Computed values

## HfTiCN (space group R3m, rhombohedral)
PBE results
D(E) averaged from about 0.2 eV below to about 0.2 eV above E_F: 0.306 states/eV per atom
⟨v_F⟩: 6.426 10⁵ m/s

## Sc₆AlInN₈ (space group P2/m, monoclinic), -0.5% uniaxial deformation along [010]
PBE results
average volume per atom: 11.3 A^3/atom

## Ag₇CuNi₄Sn₄ (space group Pm, monoclinic)
MACE-MPA-0 (machine-learned potential) results
average volume per atom: 16.9 A^3/atom

## YTaBr₂Cl₆ (space group P1, triclinic), +0.5% uniaxial deformation along [001]
PBE+D3(BJ) results
average volume per atom: 29.4 A^3/atom

## SnSi₂O₆ (space group C2, monoclinic)
PET-OMat-S (machine-learned potential) results
average volume per atom: 14.9 A^3/atom

## Ti₄Al₂CN (space group P3̄m1, trigonal), (0001) in-plane biaxial strain of -1.5%
PBE results
calculated band gap: 0.00 eV

## RbCsGeF₆ (space group P3m1, trigonal)
r2SCAN results
calculated direct band gap: 6.660 eV

## Ti₂PN (space group P4/mmm, tetragonal)
PBE results
average volume per atom: 12.7 A^3/atom

## anatase HfO₂ (space group I4₁/amd, tetragonal), under an applied pressure of 9 GPa
PET-OMat-S (machine-learned potential) results
H − H_fluorite: 80.35 meV/atom

## Li₆PAs (space group P6̄m2, hexagonal), (101̄0) in-plane biaxial strain of +4.5%
optB86b-vdW results
average volume per atom: 16.5 A^3/atom

## GeSiO₄ (space group I4₁md, tetragonal), +1.5% uniaxial deformation along [001]
rigid-ion Morse (force field) results
E_strain: 2.663 meV/atom
uniaxial normal stress (compression negative): 6.247 GPa

## InSb
PET-OMat-S (machine-learned potential) results
remark: without LO-TO splitting
highest Γ-point phonon frequency: 161 cm-1
experiment: highest zone-centre phonon 184.8 cm⁻¹

## TaHf₂C₃ (space group Immm, orthorhombic)
PBEsol results
D(E) averaged from about 0.2 eV below to about 0.2 eV above E_F: 0.222 states/eV per atom

## HfZrC₂ (space group P4/nmm, tetragonal)
PBEsol results
calculated band gap: 0.00 eV

## beta-MoTe₂, (001) in-plane biaxial strain of +2%
PBE+D3(BJ) results
a: 6.462 Å
lattice parameter b: 3.539 Å
c lattice constant: 13.02 Å
density ρ: 7.852 g/cm3
mean nearest-neighbour distance: 2.733 Å
min. Te–1NN distance: 2.698 Å
experiment: MoTe2 (1T' monoclinic, P21/m): a = 6.339, b = 3.466, c = 13.844 Å (X-ray diffraction, on the paper's own axes); unstrained MoTe2 (β, monoclinic, P21/m): density 7.67 g/cm³

## SnMgO₂ (space group Cm, monoclinic)
PBE+D3 results
calculated direct band gap: 2.411 eV

## tetragonal K₂SnCl₆, -1.5% uniaxial deformation along [001]
rSCAN results
remark: doubtful
direction-averaged hole mass m_h (harmonic mean): 1.525 m0

## 4H-SnS2 (space group P63mc)
rev-vdW-DF2 results
average volume per atom: 23.4 A^3/atom

## InGaS2 (space group R3m)
PBE+D3(BJ) results
formation enthalpy: -0.64 eV per atom

## Hg₂TeS (space group P4/mmm, tetragonal), under an applied pressure of 1 GPa
PBEsol results
D(E) averaged from about 0.2 eV below to about 0.2 eV above E_F: 0.449 states/eV per atom
⟨v_F⟩: 7.188 10⁵ m/s

## NiSi (space group Pmmn, orthorhombic)
TPSS results
calculated band gap: 0.00 eV
experiment: NiSi (Pnma): band gap 0 eV (a metal, no gap)

## alpha-Pt₂Si, (001) in-plane biaxial strain of +0.5%
r2SCAN results
average volume per atom: 15.5 A^3/atom
experiment: unstrained Pt2Si (I4/mmm): volume 15.49 Å³/atom (diffraction)

## ScGaAlN₃ (space group I4mm, tetragonal), (001) in-plane biaxial strain of -2%
PBEsol results
average volume per atom: 9.6 A^3/atom

## NaMgBO₃ (space group C2/c, monoclinic), +0.5% uniaxial deformation along [100]
PBEsol results
electron effective mass: 0.46 m0